Simulation summary

vdW-DF run on orthorhombic PbO [No. 62], 2D form, 4 layers finished: computed direct band gap = 1.879 eV; vs measured: bulk PbO (P4/nmm): smallest direct gap 2.84 eV (300 K, optical absorption)
GGA-PBEsol run on KBH4 [P42/nmc] finished: volume = 11.4 Å^3/atom; vs measured: volume 12.01 Å³/atom (diffraction)